- Cd4S2SeTe (P3m1), -2% uniaxial strain along [0001]: LDA cell volume per atom 27 Å^3/atom
- CoCrRhSe4 (Cm), spins parallel: AM05 cell volume per atom 17 Å^3/atom
- GdAuCu4 (F-43m): PBEsol cell volume per atom 15 Å^3/atom
- In₃Ga₄SbAs₆ (Cm): PBEsol cell volume per atom 26 Å^3/atom
- InGa5Al2As8 (C2): SevenNet-0 (machine-learned potential) cell volume per atom 24 Å^3/atom
- GaAl₃P₂Sb₂ (Cm), ε_biax = +2% in the (001) plane: r2SCAN cell volume per atom 25 Å^3/atom
- NaCa₃Ta₄N₈ (R3̄m), under uniaxial strain of -1.5% in the [112̄0] direction: PET-OMat-S (machine-learned potential) cell volume per atom 12 Å^3/atom
- A15 trichromium silicide, ε_biax = +1% in the (001) plane: AM05 cell volume per atom 11 Å^3/atom [lab value: unstrained Cr3Si (Pm-3n): volume = 11.81 Å³/atom (diffraction)]
- WMo₂Se₆ (P6̄m2): PET-OMAD-S+D3(BJ) (machine-learned potential) cell volume per atom 19 Å^3/atom
- ScAuPd₄ (F4̄3m): MS0 cell volume per atom 16 Å^3/atom
- MgCrCl6 (R-3): PBEsol cell volume per atom 21 Å^3/atom
- Ga2In2B2AsSb5 (Pmm2), at 1.5 GPa: PBEsol cell volume per atom 25 Å^3/atom